| Compound | Space group | System | Theory | Remark | Result | measured |
|---|---|---|---|---|---|---|
| orthorhombic CO2 | Pbcn, orthorhombic | at 3 gigapascals | CHGNet 0.3.0+D3(BJ) (machine-learned potential) | without LO-TO splitting | highest phonon wavenumber at q = 0 (without LO–TO splitting) 2363 cm^-1 | CO2 (alpha-CO2 (cubic), Pa-3): highest zone-centre phonon = 2344 cm⁻¹ (film, 65 K, infrared transmission spectroscopy) |
| Ba6SnO8 | Fm-3m | -3% biaxial strain in the (001) plane | SCAN0 | - | calculated direct band gap 3.583 eV | - |
| rhombohedral BaCaIr3Rh | R-3m, rhombohedral | - | DFT (PBEsol) | - | enthalpy of formation -0.20 eV atom⁻¹ | - |
| tetragonal LiLa2AuO2Te2 | P-4m2, tetragonal | - | HSE06 hybrid DFT | - | electron band mass 2.35 m_0 | - |
| rhombohedral ordered Sc2Se1.5Te1.5 | R-3m, rhombohedral | - | HSE06+D3 | - | calculated direct band gap 1.952 eV | - |
| tetragonal K2HgSiTe4 | I-42m, tetragonal | - | HSE06 hybrid DFT | - | calculated energy gap 1.57 eV | - |
| Ti3CrSi4 | R-3m | - | DFT (PBEsol) | - | volume per atom 14.3 Å³ per atom | - |
| BaAu4Bi4 | I4/m | - | HSE06 hybrid DFT | - | volume per atom 28.6 Å³ per atom | - |
| tetragonal MnFe5Tl4 | P4/mmm, tetragonal | - | WC | doubtful: it includes the strain energy of another functional's geometry | enthalpy of formation 0.54 eV atom⁻¹ | - |
| rhombohedral La2FeNiO6 | R-3, rhombohedral | - | DFT-LDA | - | DOS within ~0.2 eV of E_F 0.529 states/eV per atom; DOS spin polarization near E_F -91.02 % | - |
| Ru2P2SeS | P-1 | P-1 order with 64% unlike pairs | HSE06 hybrid DFT | - | energy relative to the P-1 ordering with 36% unlike pairs 2.760 meV atom⁻¹ | - |
| triclinic C17H15PO4 | P1, triclinic | - | HSE06+D3(BJ) | - | calculated direct band gap 3.928 eV | - |
| orthorhombic GeSiC | Ima2, orthorhombic | at 4.5 gigapascals | r2SCAN meta-GGA | - | DOS within ~0.2 eV of E_F 0.354 states/eV per atom | - |
| monoclinic C10H10Br4N2Zn | P2_1/c, monoclinic | constrained to the C10H10Cl4N2Zn lattice | r2SCAN+D3(BJ) | doubtful | hole conductivity effective mass (directional harmonic mean) 3.354 m_0 | - |
| monoclinic MgZrGa6 | Cm, monoclinic | - | DFT (PBEsol) | - | volume per atom 17.0 Å³ per atom | - |
| A15 Nb3Al | Pm-3n | -1% uniaxial strain along [001] | PET-MAD-S 1.6 (machine-learned potential) | - | elastic strain energy 0.628 meV atom⁻¹; axial stress under uniaxial loading (tensile positive) -1.173 GPa | - |
| ilmenite-type ZnSnO3 | R-3, rhombohedral | - | r2SCAN meta-GGA | - | electron band mass 0.22 m_0 | - |
| monoclinic C13H9BrN2O2Te | P2_1/c, monoclinic | - | rVV10 | doubtful | hole conductivity effective mass (directional harmonic mean) 5.060 m_0 | - |
| orthorhombic NbNiGe | Pnma, orthorhombic | -2% isotropic strain within the (001) plane | r2SCAN meta-GGA | - | lattice constant a 6.168 Å; b 3.679 Å; c 7.314 Å; mass density 8.972 g/cm^3; mean nearest-neighbour distance 2.438 Å; minimum first-shell distance around Nb 2.654 Å | - |
| rhombohedral Sr2TiPbO6 | R-3, rhombohedral | - | GW (G0W0@r2SCAN) | - | calculated direct band gap 3.267 eV | - |
| Cu3Au-type TiIr3 | - | - | HISS | - | DOS within ~0.2 eV of E_F 0.410 states/eV per atom; Fermi-surface average of v_F 6.207 10⁵ m/s | - |
| orthorhombic AlGa2N3 | Cmc2_1, orthorhombic | uniaxially strained by -3% along [001] | DFT (PBEsol) | - | maximum distance from N to its first-shell neighbors 1.944 Å; average Poisson strain 0.657 % | - |
| trigonal InAl5P2As4 | P3m1, trigonal | -1% isotropic strain within the (0001) plane | r2SCAN meta-GGA | - | onset of the high-absorption region (α ≥ 10/μm) 3.038 eV; optical reflectivity at a wavelength of 589 nm 28.02 %; 589 nm refractive index 3.248; extinction coefficient k at 589 nm 0.077; 193 nm refractive index 1.535; extinction coefficient k at 193 nm 2.831 | - |
| ZrNi2Cd3 | P6/mmm | - | DFT-LDA | - | volume per atom 16.6 Å³ per atom | - |
| hexagonal AgCuIn | P-6m2, hexagonal | - | DFT (PBEsol) | - | volume per atom 16.7 Å³ per atom | - |
| PdInF6 | P-1 | -1.2% uniaxial strain along [100] | r2SCAN meta-GGA | - | elastic strain energy 0.427 meV atom⁻¹; axial stress under uniaxial loading (tensile positive) -0.327 GPa | - |
| cubic LaFeO3 | Pm-3m, cubic | - | TM | doubtful | enthalpy of formation -2.53 eV atom⁻¹ | LaFeO3 (Pnma): formation enthalpy = -1374 kJ/mol (298 K) |
| trigonal Sr3MgFe2O9 | P-3m1, trigonal | -1.5% isotropic strain within the (0001) plane | r2SCAN meta-GGA | - | strain component in the direction normal to (0001) 0.926 % | - |
| orthorhombic CaGaF5 | Immm, orthorhombic | - | r2SCAN meta-GGA | - | electron band mass 0.58 m_0 | - |
| MgGa2GeN4 | Pmm2 | - | r2SCAN meta-GGA | - | calculated energy gap 1.38 eV | - |
| trigonal Ta3Co7MoAl | P3m1, trigonal | - | r2SCAN meta-GGA | doubtful | enthalpy of formation -0.11 eV atom⁻¹ | - |
| tetragonal CrZn3 | I4/mmm, tetragonal | AFM, alternating (100) planes | DFT (PBEsol) | - | net magnetic moment μ 0.00 μB per atom | - |